Computed values

hybrid DFT (HSE06) gives GeNa4P4Sn3 (space group P3m1) a computed band gap of 1.01 eV.
DFT (PBEsol) gives Ge3N12Nb14 (space group P-6m2) a computed band gap of 0.00 eV.
hybrid DFT (HSE06) predicts that TlCaPb2SnV3O12 (space group P-1) has a computed band gap of 3.20 eV.
r2SCAN+U gives Co8O32OsS7 (space group Pm) a computed band gap of 0.68 eV.
hybrid DFT (HSE06) gives BeCu2GeSe4 (space group I-4) a computed band gap of 1.38 eV.
DD-r2SCANH with spin-orbit coupling gives Ca6Ga2As2Se5 (space group R3m) a computed band gap of 1.27 eV.
hybrid DFT (HSE06) predicts that SrSnSe2 (space group C2/m) has a computed band gap of 1.33 eV.
DFT (r2SCAN) predicts that AgNb3 (space group P4/nmm) has a computed band gap of 0.00 eV. In the lab, AgNb3 (phase not stated) shows a band gap of 0 eV (a metal, no gap).
r2SCAN+U gives O24Ti9W2 (space group C222) a computed band gap of 2.80 eV.
vdW-DF-cx predicts that F3O3SeTa (space group P3) has a computed band gap of 4.26 eV.
GW (G₀W₀@r2SCAN) predicts that As2CdMgSeSr2 (space group R3m) (start: r²SCAN) has a computed band gap of 1.92 eV.
hybrid DFT (HSE06) predicts that CuAl2Cr3S8 (space group R3m) has a computed band gap of 2.08 eV.
HSEsol predicts that CsPb26Se26F (space group Fm-3m) has a computed band gap of 0.84 eV.
r2SCANh gives Lu2Ni2O7 (space group Fd-3m) a computed band gap of 1.63 eV.
hybrid DFT (HSE06) predicts that CrO6Y2 (space group P42/nnm) has a computed band gap of 3.65 eV.
DD-r2SCANH with spin-orbit coupling predicts that GeLi2PbS4 (space group I-42m) has a computed band gap of 2.48 eV. Experimentally, it has an optical gap of 2.41 eV (reported as an indirect gap, at an unstated temperature).